Compound	Symmetry	Case	Method	Remark	Result	expt.
LiPF6	R-3	-	r2SCAN+rVV10	-	volume 10.2 Å³/atom	-
Nb3As2Se5	I-43m	-	HSE06 hybrid DFT	-	volume 18.7 Å³/atom	-
boron oxide-II	-	-	r2SCAN+rVV10	-	ε(0) 6.2	B2O3 (amorphous): static permittivity = 3.2 (trace sodium oxide impurity)
HgWO4	P2/c	-	G0W0 from r2SCAN (with r2SCAN's spin-orbit coupling added)	-	calculated minimum direct band gap (G0W0+SOC) 3.64 eV; calculated energy difference between the lowest direct and fundamental quasiparticle gaps (G₀W₀ including spin–orbit coupling) 0.27 eV	-
LiBiOBr₂	P4/nmm, tetragonal	-	r2SCAN, averaged at 300 K	-	mean hole effective mass m_h* 1.94 m_0	-
LiCuAl	Imma, orthorhombic	-	r2SCAN, for the best-conducting or the mean polarisation	-	lowest plasmon energy for the most conductive or the average polarisation 12.87 eV	-
BaCu2O2	I41/amd	-	r2SCAN meta-GGA	-	net magnetic moment μ 0.00 μ_B/atom	-
Ti₃InH₃	Pm3̄n, cubic	-	r2SCAN meta-GGA	-	maximum atomic magnetic moment μ_max 0.29 μ_B; μ_0M 0.25 T; magnitude of the spin polarisation of the Fermi-level density of states 7 %; lowest energy among non-FM spin configurations, referenced to FM 11 meV per magnetic atom	-
CuGaO2	Pna21	-	r2SCAN+rVV10	-	calculated band gap 0.45 eV	band gap = 1.47 eV (powder, diffuse reflectance absorption edge)
PdCu₄Al₂	R3̄m, rhombohedral	species: O2	r2SCAN meta-GGA	-	negative of the reaction energy for O₂ uptake 9.96 eV per molecule; O₂ mass uptake (step 1) 1.4 %	-
ThTeO₅	Immm, orthorhombic	-	r2SCAN meta-GGA	-	mass density 6.99 g/cc; energy above the convex hull of competing phases 50 meV atom⁻¹; E_coh 5.52 eV/atom	-
CaAlSi	P6̄m2, hexagonal	-	r2SCAN meta-GGA	-	energy width of the hyperbolic regime 0.00 eV; metric chroma (C*) 8; lightness index L* 67; redness (a*) 2; colour coordinate b* -8; lowest of the three principal plasma energies 2.73 eV	-
B1 thorium monoselenide	-	-	r2SCAN+rVV10, from the optical spectrum	-	plasma frequency of the conduction electrons 5.47 eV	-
NiSbTe	P3m1, trigonal	-	r2SCAN+rVV10, from the optical spectrum	-	plasma frequency of the conduction electrons 5.70 eV	-
Li2MnP2	I-42d	-	r2SCAN, from the Fermi surface	-	average plasma frequency ω_p 2.09 eV	-
K2NbO3(OH)	Cm	-	a learned potential, harmonic, on a structure that the potential relaxed and DFT didn't	-	lowest zone-center optical phonon frequency (MLIP, imaginary shown as negative) 134 cm^-1; highest Γ-point phonon frequency without LO-TO splitting (machine-learning potential) 3793 cm^-1; phonon ω_min over cell-doubling q (ML potential, < 0 if imaginary) 34 cm^-1; largest imaginary phonon frequency from a machine-learning potential (given as negative, 0 if none) 0 cm^-1; MLIP maximum phonon frequency 3796 cm^-1; first moment of the normalised phonon DOS from a machine-learned potential 473 cm^-1	-
bismuth oxyiodide	C2/m, monoclinic	-	r2SCAN+D4	-	E_form -0.97 eV/atom	-
LiLuPd₂	P4/mmm, tetragonal	-	GGA-PBEsol	-	ρ(300 K) for 8 nm × 8 nm wire 15.4 micro-ohm cm	-
YFe2B2	I4/mmm	-	GGA-PBEsol	-	net magnetic moment μ 0.00 μ_B/atom	-
Zr₃Ge₂	P4/mbm, tetragonal	-	r2SCAN meta-GGA	-	net magnetic moment μ 0.00 μ_B/atom	-
Zr₃Al₂C₄	R3̄m, rhombohedral	wavelength: 633, thickness: 10	GGA-PBE	-	metric chroma (C*) 11; total solar absorptance of a smooth, flat surface 54 %; visible light transmittance of a 10 nm thick film 52 %; energy width of the hyperbolic regime 0.53 eV	-
CaHgBr₄	C2/m, monoclinic	-	r2SCAN+rVV10, averaged at 300 K	-	mean hole effective mass m_h* 2.03 m_0	-
α-germanium nitride	-	-	r2SCAN with independent particles and HSE06's gap	-	ion-clamped dielectric constant within the independent-particle approximation (IPA) 4.37; V_d 34.9; difference in optical absorption threshold between polarizations 0.61 eV; α(589 nm) 0.00 per μm	-
YbBi₂	Cmcm, orthorhombic	-	phonons alone in PBEsol, at 300 K	-	electron MFP at room temperature 8.5 nm	-
BaAcPt₂Sb₂	P3̄m1, trigonal	-	GGA-PBEsol	-	volume 27.7 Å³/atom	-
LiBaBr₃	Cmcm, orthorhombic	-	r2SCAN+rVV10	-	volume 28.4 Å³/atom	-
Y₂O₂(O₂)	C2/m, monoclinic	-	G0W0 with the Bethe-Salpeter equation (from r2SCAN)	estimated for the indirect exciton, with the direct one at 4.85 eV	calculated optical gap E_opt from G_0W_0 plus the Bethe-Salpeter equation 4.68 eV	-
NaIrPbH₆	P4/nmm, tetragonal	-	r2SCAN meta-GGA	-	high-frequency dielectric constant ε_∞ (r2SCAN) 5.04	-
LiSrLaH6	F-43m	-	r2SCAN meta-GGA	-	E_form -0.55 eV/atom	-
AgHg2Te2I	Cm	-	r2SCAN meta-GGA	-	mass density 6.88 g/cc; energy above the convex hull of competing phases 16 meV atom⁻¹; E_coh 1.83 eV/atom	-
GaSi2P	R3m	-	G0W0 with spin-orbit coupling	-	calculated band gap 1.63 eV	-
CaMn₂Bi₂	P3̄m1, trigonal	-	r2SCAN+rVV10	-	net magnetic moment μ 0.00 μ_B/atom	-